Simulation summary

| crystal | symmetry | case | expt. | theory | calculated band gap [eV] |
|---|---|---|---|---|---|
| tetragonal KFeAs(100) | P4/nmm | slab thickness = 7.7 Å | - | DFT (PBEsol) | 0.00 |
| YPt₄Ge | - | (001)-cut slab, thickness t ≈ 14 Å (ordered-cell indices), Lu substitution at the outermost Y sites | - | HISS | 0.00 |
| orthorhombic BiInSe₃ | Pnma | - | BiInSe3 (alloy, R-3m): band gap = 0.85 eV (film, optical) | DFT (PBEsol) | 1.01 |
| monoclinic Sn₂Ge₂S₃Se₅ | Pm | two-dimensional (2D) nanosheet, 2L | - | HSE06+D3 | 1.06 |
| Hf4TiN5 | I4/m | (001) surface, 4.5 Å film | - | HSE06 hybrid DFT | 0.00 |
| monoclinic InGa₄As₅(010) | Cm | slab thickness = 6.1 Å | Ga0.8In0.2As (alloy, F-43m): band gap = 1.13 eV (film, 300 K, direct; epitaxial single crystal on (100) GaAs, n = 1e17-1e18 cm-3, electroreflectance) | HSE06 hybrid DFT | 0.87 |
| Pt₂Zn₄AlSi | - | (112̄0)-cut slab, thickness t ≈ 10 Å (ordered-cell indices), Ni substitution at the outermost Pt sites | - | HSE06 hybrid DFT | 0.00 |
| TiNb4 | C2/m | - | - | DFT-LDA | 0.00 |
| LaTi₂Ga₄ | - | (100)-cut slab, thickness t ≈ 14 Å (ordered-cell indices), Zn substitution at the outermost Ga sites | - | HISS | 0.00 |
| half-Heusler TiRhSb(110) | - | slab thickness = 8.6 Å | - | BEEF-vdW | 0.19 |
| CoNiP | P4/nmm | - | - | HSE06 hybrid DFT | 0.00 |
| trigonal Ta₂Mo(112̄0) | P3̄m1 | slab thickness = 9.1 Å | - | DFT-LDA | 0.00 |
| orthorhombic Rb₂SbF₅(001) | Cmcm | slab thickness = 6.8 Å | - | HISS+SOC | 5.89 |
| orthorhombic HfSbTe | Immm | - | - | HSE06 hybrid DFT | 0.00 |
| tetragonal Ta₄WMo(110) | P4/mmm | slab thickness = 9.1 Å | - | HSE12s+SOC | 0.00 |
| InAl3PAs3 | R3m | (11-20) surface, 6.1 Å film | - | HSE06 hybrid DFT | 1.07 |